Computed values

| Formula | Symmetry | System | measured | Theory | Result |
|---|---|---|---|---|---|
| half-Heusler ScNiSb | - | 7.5 GPa | ScNiSb (F-43m) at ambient pressure: thermal conductivity = 8.1 W/(m K) (295 K, measured total) | PET-OMat-S (machine-learned potential) | orientation-averaged phonon thermal conductivity at 300 K 18.59 W/mK; κ_l,avg (300 K, no isotope scattering) 19.33 W/mK |
| rock-salt lead selenide | #225 | - | thermal conductivity = 1.7 W/(m K) (cubic, single crystal, 300 K) | GGA-PBEsol | orientation-averaged phonon thermal conductivity at 300 K 1.918 W/mK; κ_l,avg (300 K, no isotope scattering) 1.928 W/mK |
| NaInSe₂ | #166 | - | - | PET-OMAD-S (machine-learned potential) | orientation-averaged phonon thermal conductivity at 300 K 1.737 W/mK; 300 K lattice thermal conductivity (LTC) transverse to the c axis 2.107 W/mK; lattice thermal conductivity parallel to c (300 K) 0.998 W/mK; κ_l,avg (300 K, no isotope scattering) 1.745 W/mK |
| spinel ZnGa2O4 | Fd-3m | - | thermal conductivity = 22.1 W/(m K) (single crystal, 295 K, laser flash diffusivity) | PET-OMAD-S (machine-learned potential) | orientation-averaged phonon thermal conductivity at 300 K 20.61 W/mK; κ_l,avg (300 K, no isotope scattering) 20.95 W/mK |
| double perovskite Ba₂ZnMoO₆ | - | - | - | PET-OMAD-S (machine-learned potential) | orientation-averaged phonon thermal conductivity at 300 K 3.407 W/mK; κ_l,avg (300 K, no isotope scattering) 3.440 W/mK |
| aluminum arsenide (AlAs) | - | - | thermal conductivity = 0.91 W/(cm K) (zincblende, 300 K) | PET-OMat-S (machine-learned potential) | orientation-averaged phonon thermal conductivity at 300 K 73.33 W/mK; κ_l,avg (300 K, no isotope scattering) 73.33 W/mK |
| wurtzite ZnO | P63mc | +3.6% biaxial strain in the (0001) plane | unstrained ZnO (P63mc): thermal conductivity = 54 W/(m K) (single crystal, along c, 300 K); unstrained ZnO (wurtzite, P63mc): thermal conductivity = 0.54 W/(cm K) (300 K), thermal conductivity = 60 W/(m K) (in the basal plane) | PET-MAD-S 1.6 (machine-learned potential) | orientation-averaged phonon thermal conductivity at 300 K 43.56 W/mK; 300 K lattice thermal conductivity (LTC) transverse to the c axis 42.52 W/mK; lattice thermal conductivity parallel to c (300 K) 45.62 W/mK; κ_l,avg (300 K, no isotope scattering) 47.26 W/mK |
| GaBAs₂ | #115 | (001) biaxial strain, ε = -1% | - | PET-MAD-S 1.6 (machine-learned potential) | orientation-averaged phonon thermal conductivity at 300 K 66.14 W/mK; 300 K lattice thermal conductivity (LTC) transverse to the c axis 71.54 W/mK; lattice thermal conductivity parallel to c (300 K) 55.33 W/mK; κ_l,avg (300 K, no isotope scattering) 69.55 W/mK |
| CdZnS2 | P-4m2 | - | - | PET-MAD-S 1.6+D3(BJ) (machine-learned potential) | orientation-averaged phonon thermal conductivity at 300 K 13.35 W/mK; 300 K lattice thermal conductivity (LTC) transverse to the c axis 14.30 W/mK; lattice thermal conductivity parallel to c (300 K) 11.44 W/mK; κ_l,avg (300 K, no isotope scattering) 14.26 W/mK |
| GaBP₂ | #115 | - | - | GGA-PBEsol | orientation-averaged phonon thermal conductivity at 300 K 76.79 W/mK; 300 K lattice thermal conductivity (LTC) transverse to the c axis 86.21 W/mK; lattice thermal conductivity parallel to c (300 K) 57.96 W/mK; κ_l,avg (300 K, no isotope scattering) 84.16 W/mK |
| defect chalcopyrite cadmium gallium selenide | - | - | - | PET-OMat-S (machine-learned potential) | orientation-averaged phonon thermal conductivity at 300 K 4.359 W/mK; 300 K lattice thermal conductivity (LTC) transverse to the c axis 4.099 W/mK; lattice thermal conductivity parallel to c (300 K) 4.879 W/mK; κ_l,avg (300 K, no isotope scattering) 4.443 W/mK |
| B1 calcium sulfide | - | 2 GPa | - | GGA-PBEsol | orientation-averaged phonon thermal conductivity at 300 K 34.77 W/mK; κ_l,avg (300 K, no isotope scattering) 37.57 W/mK |
| AlBPSb | #156 | 6 GPa | - | PET-MAD-S 1.6 (machine-learned potential) | orientation-averaged phonon thermal conductivity at 300 K 90.50 W/mK; 300 K lattice thermal conductivity (LTC) transverse to the c axis 104.8 W/mK; lattice thermal conductivity parallel to c (300 K) 61.87 W/mK; κ_l,avg (300 K, no isotope scattering) 94.33 W/mK |
| beta-silicon nitride | - | starting from the P63 structure | thermal conductivity = 0.3 W/(cm K), or 30 W/(m K) (β, ceramic, 298 K, hot-pressed), thermal conductivity = 69 W/(m K) (in the basal plane, 300 K), thermal conductivity = 180 W/(m K) (β, single crystal, along c, single grain within a sintered ceramic, thermoreflectance microscopy) | PET-OMat-S (machine-learned potential) | orientation-averaged phonon thermal conductivity at 300 K 151.5 W/mK; 300 K lattice thermal conductivity (LTC) transverse to the c axis 103.2 W/mK; lattice thermal conductivity parallel to c (300 K) 248.2 W/mK; κ_l,avg (300 K, no isotope scattering) 158.3 W/mK |
| PbAs₂O₆ | #162 | - | - | PET-MAD-S 1.6 (machine-learned potential) | orientation-averaged phonon thermal conductivity at 300 K 7.441 W/mK; 300 K lattice thermal conductivity (LTC) transverse to the c axis 9.656 W/mK; lattice thermal conductivity parallel to c (300 K) 3.013 W/mK; κ_l,avg (300 K, no isotope scattering) 7.458 W/mK |
| ordered Sr₀.₂₅Ca₀.₇₅O | #221 | - | - | PET-OMat-S (machine-learned potential) | orientation-averaged phonon thermal conductivity at 300 K 8.317 W/mK; κ_l,avg (300 K, no isotope scattering) 8.366 W/mK |
| ordered Sc₀.₅In₀.₅N | #123 | 3 GPa | - | PET-OMat-S (machine-learned potential) | orientation-averaged phonon thermal conductivity at 300 K 15.09 W/mK; 300 K lattice thermal conductivity (LTC) transverse to the c axis 16.46 W/mK; lattice thermal conductivity parallel to c (300 K) 12.36 W/mK; κ_l,avg (300 K, no isotope scattering) 15.11 W/mK |
| wurtzite cadmium selenide | - | - | thermal conductivity = 6.2 W/(m K) (wurtzite, single crystal), thermal conductivity = 6.2 W/(m K) (hexagonal, point group 6mm, single crystal, in the basal plane, 293 K), thermal conductivity = 6.9 W/(m K) (hexagonal, point group 6mm, single crystal, along c, 293 K) | PET-OMat-S (machine-learned potential) | orientation-averaged phonon thermal conductivity at 300 K 8.493 W/mK; 300 K lattice thermal conductivity (LTC) transverse to the c axis 8.018 W/mK; lattice thermal conductivity parallel to c (300 K) 9.442 W/mK; κ_l,avg (300 K, no isotope scattering) 8.675 W/mK |
| KYO2 | R-3m | - | - | PET-MAD-S 1.6 (machine-learned potential) | orientation-averaged phonon thermal conductivity at 300 K 7.494 W/mK; 300 K lattice thermal conductivity (LTC) transverse to the c axis 9.454 W/mK; lattice thermal conductivity parallel to c (300 K) 3.572 W/mK; κ_l,avg (300 K, no isotope scattering) 7.534 W/mK |
| rock-salt CaO | Fm-3m | - | thermal conductivity = 30 W/(m K) (300 K) | PET-OMAD-S (machine-learned potential) | orientation-averaged phonon thermal conductivity at 300 K 19.82 W/mK; κ_l,avg (300 K, no isotope scattering) 20.46 W/mK |
| lithium fluoride (LiF) | - | 3 GPa | LiF (Fm-3m): thermal conductivity = 11.7 W/(m K) (single crystal, 307 K, vacuum grown) | GGA-PBEsol | orientation-averaged phonon thermal conductivity at 300 K 18.60 W/mK; κ_l,avg (300 K, no isotope scattering) 18.76 W/mK |
| half-Heusler hafnium nickel tin | #216 | - | thermal conductivity = 6.7 W/(m K) (half-Heusler, 298 K) | PET-OMAD-S (machine-learned potential) | orientation-averaged phonon thermal conductivity at 300 K 14.60 W/mK; κ_l,avg (300 K, no isotope scattering) 14.94 W/mK |
| rutile SnO2 | P42/mnm | +1.5% biaxial strain in the (001) plane | unstrained SnO2 (P42/mnm): thermal conductivity = 30.3 W/(m K) (ceramic, 311 K, 98% SnO2, bulk density 6.62 g/cm3), thermal conductivity = 98 W/(m K) (along c, 300 K); unstrained SnO2 (rutile, P42/mnm): thermal conductivity = 55 W/(m K) (in the basal plane) | PET-MAD-S 1.6 (machine-learned potential) | orientation-averaged phonon thermal conductivity at 300 K 40.75 W/mK; 300 K lattice thermal conductivity (LTC) transverse to the c axis 32.55 W/mK; lattice thermal conductivity parallel to c (300 K) 57.16 W/mK; κ_l,avg (300 K, no isotope scattering) 43.21 W/mK |
| Mg2STe | P-4m2 | - | - | PET-MAD-S 1.6 (machine-learned potential) | orientation-averaged phonon thermal conductivity at 300 K 16.63 W/mK; 300 K lattice thermal conductivity (LTC) transverse to the c axis 18.00 W/mK; lattice thermal conductivity parallel to c (300 K) 13.90 W/mK; κ_l,avg (300 K, no isotope scattering) 17.88 W/mK |